Calculated properties

compound & space group & theory & computed electronic band gap [eV] & expt. \\
\hline
TiIrGe & P-6m2 & mBEEF & 0.00 & TiIrGe (Pnma): band gap = 0 eV (a metal, no gap) \\